Computed values

- rhombohedral TiBaO3: DFT (LDA) bulk modulus 144 GPa [lab value: bulk modulus 124 GPa (rhombohedral perovskite, 175 K, high-pressure neutron powder diffraction)]
- Sb7As [R3m]: MACE-MPA-0 (machine-learned potential) bulk modulus 36 GPa